Simulation summary

[DFT-PBEsol] W3MoC2Si2 (P3m1, No. 156): mean atomic volume = 12.7 Å^3/atom
[DFT-PBEsol] Be2SnGeSb2As2 (C2, No. 5): mean atomic volume = 23.4 Å^3/atom
[DFT-PBEsol] LaPtGe (I41md): mean atomic volume = 22.4 Å^3/atom
[CHGNet 0.3.0 (machine-learned potential)] ilmenite-type lithium niobate: mean atomic volume = 11.7 Å^3/atom [measured: volume = 11.26 Å³/atom (diffraction)]
[DFT-PBEsol] Sc2Se3 (scandium(III) selenide) (R-3c, No. 167): mean atomic volume = 23.6 Å^3/atom
[DFT-r2SCAN] intermetallic NbW2Pd3 (P4/mmm, No. 123): mean atomic volume = 15.4 Å^3/atom
[rMS-RPBEl] BaS2 (barium disulfide) (I4/mcm, No. 140): mean atomic volume = 28.8 Å^3/atom [measured: BaS2 (C2/c): volume = 29.04 Å³/atom (diffraction)]
[DFT (LDA)] Mg2AsN3 (Cmc21, No. 36): mean atomic volume = 11.8 Å^3/atom